DFT results

* cubic ZrAl (Pm3̄m): CHGNet 0.3.0 (machine-learned potential) volume 19.5 Å³/atom
* InAg3O2 (Cmme), at 8 GPa: r2SCAN computed band gap 0.00 eV
* pyrochlore yttrium zirconate: r²SCAN+rVV10 mean electron effective mass 0.74 m_e
* Pt₂ZrTiS₈, 2D sheet: PBEsol (remark: doubtful) mean electron effective mass 0.45 m_e
* In5PAs4 (I-4), +2% biaxial strain in the (001) plane: PBE+D3(BJ) energy relative to the unstrained cell 4.713 meV/atom, mean in-plane stress, positive in tension 1.335 GPa
* rhombohedral Zn₃Ga₂O₆ (R3m): LDA mean electron effective mass 0.16 m_e
* ScTaO4 (Cmmm), -2% biaxial strain in the (100) plane: PBEsol lowest optical phonon at the zone centre (negative if imaginary) 100.3 cm⁻¹, mean electronic relative permittivity 5.384
* ScPb2TaO6 (Amm2): MACE-MPA-0 (machine-learned potential) bulk modulus 104 GPa
* PtPdS₄, 2D sheet: PBE electron affinity 5.12 eV
* R8 germanium: r2SCAN (remark: doubtful: the average over energy may be far from the value at the Fermi level itself, and can even change the other way) density of states within about 0.2 eV of the Fermi level 0.093 states/eV per atom
* cubic cobalt metal (Fm3̄m), in the ferromagnetic phase: r2SCAN density of states within about 0.4 eV of the Fermi level 0.738 states/eV per atom, spin polarisation near the Fermi level -68.14 %, largest spin moment on one atom 1.953 μB; vs expt.: Co (cubic close-packed (fcc), nanocrystalline, Fm-3m): ordered moment = 1.8 μB (film, 21.6 nm, for Co, 300 K, SQUID magnetometry)
* trigonal Mg₂Br₃I (P3m1): PBE+D3(BJ) lattice constant a 3.903 Å, lattice constant c 12.78 Å, density 4.090 g/cm³, mean distance to the nearest neighbour 2.721 Å, shortest distance from I to its first shell of neighbours 2.859 Å, longest distance from I to its first shell of neighbours 2.859 Å